DFT results

- AlIn6N5As2 in R3m, #160: revPBE cell volume per atom 19.2 Å³ per atom
- GeSi11 in Cm, #8: DFT (PBE) cell volume per atom 20.8 Å³ per atom
- La2YSc3O9 in P4/mmm: MACE-MPA-0 (machine-learned potential) E_form -3.40 eV atom⁻¹
- Ni5CoO6 in P-3m1, #164, -1.2% (0001) biaxial strain: AM05 magnetic moment 0.08 Bohr magnetons per atom
- In3Ga2AlSb6 in P3m1: PET-OMat-S+D3(BJ) (machine-learned potential) bulk modulus B 44 GPa
- Ag3Ca3PAs2 in P-6, #174: DFT-LDA E_form -0.86 eV atom⁻¹
- Ca2ZrTiO6 in P4mm: rigid-ion Morse (force field) (remark: doubtful: it relaxed to a cell whose proportions differ from the given one's by over 8%; without LO-TO splitting) highest optical phonon frequency at Γ 1016 cm^-1
- cubic TiBaO3 in Pm-3m, #221, uniaxial strain ε = +2% along [111]: DFT (PBEsol) strain energy per atom 4.601 meV per atom, uniaxial normal stress (compression negative) 5.929 GPa
- B1 NaBr, -1.2% (001) biaxial strain: PET-OMat-S+D3(BJ) (machine-learned potential) (remark: without LO-TO splitting) highest optical phonon frequency at Γ 162 cm^-1 [measured: NaBr (Fm-3m): highest zone-centre phonon 135 cm⁻¹ (film, far-infrared transmission)]
- Mo2SeS3 in P3m1, +1.6% biaxial strain in the (0001) plane: rev-vdW-DF2 electron effective mass 0.62 m0
- Cu3Ni in Pmmm, #47: DFT (PBE) cell volume per atom 11.6 Å³ per atom
- LaGaO3 in Pm-3m: HSE06@PBE theoretical direct gap E_g,dir 5.279 eV [measured: LaGaO3 (Pnma): band gap 4.4 eV]
- InZn8Y2Na in Pmm2, #25: vdW-DF-C09 E_form -0.22 eV atom⁻¹
- Ge5C in P-62m: GFN1-xTB (tight binding) (remark: without LO-TO splitting) highest optical phonon frequency at Γ 791 cm^-1
- Sb2Se3 in Immm, #71: r2SCAN meta-GGA electronic DOS in a window of about ±0.2 eV centered on the Fermi energy 0.549 states/eV per atom
- TiSSe in R3m: DFT (PBE) (remark: doubtful) electronic DOS in a window of about ±0.2 eV centered on the Fermi energy 0.247 states/eV per atom